1. tetragonal Pt1 Rh4 Ta5 in P4/mmm, (101)-oriented surface, 5.6 Å thick film: DFT (r2SCAN) computed bandgap energy 0.00 eV
2. orthorhombic Cr2 Fe1 in Fmmm: r²SCAN+SOC magnetization M 0.70 μB/atom
3. Hf3Si2 in P4/mbm, Au substituting for Si, 1 in 12: DFT (r2SCAN) near-Fermi-level density of states (DOS, window half-width ≈ 0.4 eV) 0.648 states/eV per atom
4. hexagonal Cu1 K1 Te1 in P-6m2, (11-20)-oriented surface, 15.4 Å thick film: r²SCAN+SOC (remark: doubtful: it includes the strain energy of another functional's geometry) surface energy per unit area 0.38 J/m^2
5. orthorhombic As6 Ta1 W5 in Amm2: rVV10 near-Fermi-level density of states (DOS, window half-width ≈ 0.4 eV) 0.563 states/eV per atom
6. HfFeNiSi2 in I-4m2, (100) surface, 7.4 Å film: hybrid DFT (HSE06) (remark: doubtful) E_vac − EF 4.50 eV
7. triclinic Al4 As3 In2 Sb3 in P1: HISS computed max. energy gap near EF 1.400 eV, computed HOMO-LUMO gap 1.400 eV
8. monoclinic P1 Pt3 Sr1 in C2/m: DFT (PBEsol) near-Fermi-level density of states (DOS, window half-width ≈ 0.4 eV) 0.407 states/eV per atom
9. orthorhombic Al6 Co2 Ni1 Rh3 in Immm: DFT (PBEsol) heat of formation -0.82 eV per atom
10. cubic Be1 S4 Zn3 in P-43m, Ga_Zn, site fraction 1/12: DFT (r2SCAN) total magnetization of the cell 1 μB, largest local magnetic moment (spin contribution) 0.274 μB
11. tetragonal C2 N2 Nb3 Ti1 in I4/mmm, neutral Nᵢ, calculated in a cell of 32 atoms: r²SCAN+D3(BJ)-ATM+SOC near-Fermi-level density of states (DOS, window half-width ≈ 0.4 eV) 0.360 states/eV per atom
12. MgZr2 in C2/m, (10-11) surface, 10.9 Å film: EAM (force field) surface energy per unit area 1.26 J/m^2
13. Ag5Al3 in Cm: hybrid DFT (HSE06) near-Fermi-level density of states (DOS, window half-width ≈ 0.4 eV) 0.190 states/eV per atom
14. tetragonal Ag4 Zn3 in I4/mmm, neutral Ag_Zn (next to 4 Ag and 8 Zn), Zn-rich limit, 35-atom supercell: hybrid DFT (HSE06) (remark: doubtful: it includes the strain energy of another functional's geometry) ΔEf 0.10 eV
15. huntite-type ErAl₃B₄O₁₂: DFT (r2SCAN) largest local magnetic moment (spin contribution) 2.968 μB
16. orthorhombic Ge1 Mn2 Rh3 in Cmmm, (010)-oriented surface, 12.8 Å thick film: hybrid DFT (HSE06) magnetization M 1.61 μB/atom
17. orthorhombic Al3 C4 Nb8 Ru1 in Imm2, Ta_Nb (site 3 of 4), 6.25% Ta-doped: rev-vdW-DF2 near-Fermi-level density of states (DOS, window half-width ≈ 0.4 eV) 0.422 states/eV per atom
18. MnTiVS4 in Cm, (010) surface, 4.9 Å film: DFT (PBEsol) E_vac − EF 5.13 eV
19. orthorhombic Mg1 Rh2 Si1 in Cmcm, (001)-oriented surface, 17.5 Å thick film: MGGAC near-Fermi-level density of states (DOS, window half-width ≈ 0.2 eV) 0.427 states/eV per atom
20. CaHOAt in C2/m, (010) surface, 8.3 Å film: PET-MAD-S 1.6 (machine-learned potential) surface energy per unit area 0.35 J/m^2
21. NbTi2Te2Se4 in C2/m: SevenNet-0 (machine-learned potential) (remark: doubtful: it includes the strain energy of another functional's geometry) heat of formation -0.92 eV per atom
22. orthorhombic Cr1 O4 Ru1 in Cmmm, (100)-oriented surface, 12.6 Å thick film: DFT (PBEsol) (remark: doubtful) near-Fermi-level density of states (DOS, window half-width ≈ 0.2 eV) 0.653 states/eV per atom, spin polarization around the Fermi energy 23.62 %, largest local magnetic moment (spin contribution) 1.620 μB
23. Sc3Rh2PdGa3 in P31m, neutral Pd-on-Sc antisite, 27-atom cell, from the pure elements: optB88-vdW (remark: doubtful: it includes the strain energy of another functional's geometry) ΔEf 1.23 eV
24. tetragonal Hf4 Ni3 P8 in P-4m2, Zr_Hf (10-fold site), 25% Zr-doped: rev-vdW-DF2 near-Fermi-level density of states (DOS, window half-width ≈ 0.4 eV) 0.416 states/eV per atom
25. rhombohedral Cs1 La1 S1 Te1 in R3m, Lu_La, site fraction 1/13: SOGGA computed max. energy gap near EF 1.406 eV, computed HOMO-LUMO gap 1.406 eV
26. KMnF3 in P21/m: HSEsol (remark: not the ground state) largest local magnetic moment (spin contribution) 4.446 μB [experiment: KMnF3 (Pnma): ordered moment 4.8 μB (for Mn, give or take 0.2, at 10 K, by neutron diffraction, on a powder)]
27. Rb4Sn2Te9I in P1, far pair: DFT (PBEsol) (remark: doubtful) E_int of the pair (< 0 for attraction) -0.108 eV
28. trigonal Al2 O9 Sn1 Sr3 in P-3m1: r²SCAN-L near-Fermi-level density of states (DOS, window half-width ≈ 0.4 eV) 0.585 states/eV per atom
29. rhombohedral As1 La1 Sb1 Y1 in R3m, (11-20)-oriented surface, 6.5 Å thick film: HSE12s computed bandgap energy 0.18 eV
30. CaMg5Se6 in C2/m, (010) surface, 5.9 Å film: HISS+SOC E_vac − E_CBM 4.28 eV
31. tetragonal Ag1 In4 in I4/m, (001)-oriented surface, 7.3 Å thick film: DFT (r2SCAN) mean nearest-neighbour (NN) spacing 2.970 angstrom, slab thickness between the outermost nuclei 5.108 angstrom, shortest interatomic distance d_min 2.854 angstrom
32. Pt5NiAs in Pmmm, Pb substituting for As, 1 in 4: DFT (r2SCAN) (remark: doubtful: it includes the strain energy of another functional's geometry) substitution energy 1.38 eV